Computed values

Compound	Symmetry	System	Method	Remark	Result	measured
Na4ClF3	Pm-3m	-	PBE+D3(BJ)	-	volume 15.2 Å³ per atom	-
Ir3Cu	P-6m2	-	r2SCAN	-	formation energy 0.11 eV per atom	-
fluorite-type AuGa2	-	pressurized to 5 GPa	WC	-	volume 18.1 Å³ per atom	AuGa2 (Fm-3m) at ambient pressure: volume = 18.57 Å³/atom (diffraction)
ZrTi2N3	P-3m1	-	PBEsol	-	resistivity from phonons at 300 K (in the basal plane) 17.18 μΩ cm; resistivity from phonons at 300 K (along c) 14.69 μΩ cm; electron-phonon coupling constant λ 0.642; electrons' mean free path at 300 K 4.795 nm	-
Hg4SeS3	P-43m	-	WC	-	volume 26.9 Å³ per atom	-
L10 NiCu	-	-	vdW-DF-cx	-	volume 10.9 Å³ per atom	-
zinc-blende GaSb	F-43m	-2% biaxial strain in the (001) plane	PBEsol	doubtful: the gap is so narrow that the bands may be crossed or inverted	theoretical smallest direct gap 0.093 eV	unstrained GaSb (F-43m): band gap = 0.68 eV (300 K)
γ-titanium aluminide	-	-	r2SCAN	-	volume 16.1 Å³ per atom	-
sodium hexafluoroantimonate (NaSbF6)	Fm-3m	-	TPSS	doubtful	hole mass (harmonic mean over directions) 5.535 m_e	-
ZnCSe3	R-3c	-	PBEsol	-	theoretical band gap 0.00 eV	-
lanthanum hexaboride (LaB6)	Pm-3m	-	PBE	-	density of states within about 0.2 eV of the Fermi level 0.119 states/eV per atom	-
NbMoN2	Imm2	-	PBE	-	theoretical band gap 0.00 eV	-
HfTaN2	P-6m2	-	r2SCAN	-	formation energy -1.53 eV per atom	-
HfPtSi	F-43m	(001) biaxial strain, ε = +2.4%	PBEsol	-	electron effective mass 1.23 electron masses	-
Zn2STe	P-4m2	(001) biaxial strain, ε = +1.5%	PBEsol	-	strain normal to the (001) plane -1.816 %	-
KMgBi	P4/nmm	-	LDA	-	theoretical smallest direct gap 0.552 eV	band gap = 0.02 eV (single crystal, 5.2 K, scanning tunnelling spectroscopy)
B1 lead selenide	-	-	PBE	-	bulk modulus 47 GPa	bulk modulus = 47.9 GPa (rock salt, 298 K, high-pressure neutron powder diffraction)
magnesium iron hydride (Mg2FeH6)	Fm-3m	-	r2SCAN	-	lattice constant a 6.345 Å; density 2.873 g/cm³; mean distance to the nearest neighbour 1.701 Å	a = 6.446 Å (K2PtCl6 type), density = 2.72 g/cm³
B2NP	P3m1	-	PBEsol	-	bulk modulus 224 GPa	-
SnSi5	I-4m2	(001) biaxial strain, ε = -3%	LAK	-	volume 21.9 Å³ per atom	-
Rb3AgBr4	Pm-3m	-	PBE	-	bulk modulus 15 GPa	-
γ-copper(I) bromide	-	pressurized to 2 GPa	PBEsol	-	Poisson's ratio (Hill average) 0.417; longitudinal speed of sound in a polycrystal 3.776 km/s; transverse speed of sound in a polycrystal 1.425 km/s; elastic Debye temperature 174.1 K	CuBr (F-43m) at ambient pressure: longitudinal speed of sound = 3.33 km/s (single crystal, low temperature, resonant Brillouin scattering), Debye temperature = 207 K (300 K)
c-boron arsenide	-	-	PBE	-	theoretical smallest direct gap 3.290 eV	smallest direct gap = 4.12 eV (zinc blende, 300 K, spectroscopic ellipsometry)
InGa2AlAs4	P-4m2	-	revPBE	-	theoretical band gap 0.53 eV	-
HfMoN	P3m1	-	PET-OMAD-S (machine-learned potential)	-	formation energy -0.89 eV per atom	-
ScYGaN3	P3m1	on the lattice of ScInGaN3	PBEsol	-	bulk modulus 238 GPa	-
TiAg3	P4/mmm	-	PBEsol	-	phonon-limited resistivity at 300 K 20.4 μΩ cm	-
D022 NbAl3	I4/mmm	at 5 GPa	r2SCAN	doubtful	resistivity from phonons at 300 K (in the basal plane) 18.77 μΩ cm; resistivity from phonons at 300 K (along c) 17.47 μΩ cm; electron-phonon coupling constant λ 0.061; electrons' mean free path at 300 K 56.77 nm	-
YScAlN3	P3m1	(0001) biaxial strain, ε = -2%	HSEsol	-	theoretical band gap 1.18 eV	-
WMoC	I-4m2	-	PET-MAD-S 1.6 (machine-learned potential)	-	lowest optical phonon at the zone centre (negative if imaginary) 109.7 cm⁻¹	-
Ga3Ni2	P-3m1	-	PET-OMAD-S (machine-learned potential)	-	shear modulus (Hill average) 62.68 GPa; Young's modulus (Hill average) 161.8 GPa; elastic constant C11 204.8 GPa; elastic constant C12 91.15 GPa; elastic constant C13 75.12 GPa; elastic constant C33 268.6 GPa	-
D022 NbGa3	-	-	PBEsol	-	density of states within about 0.2 eV of the Fermi level 0.160 states/eV per atom; mean Fermi velocity 3.505 10⁵ m/s; Drude plasma energy (mean over directions) 2.308 eV; Drude plasma energy (in the basal plane) 2.223 eV; Drude plasma energy (along c) 2.468 eV; resistivity times mean free path, ρλ (mean over directions) 44.62 10⁻¹⁶ Ω m²	-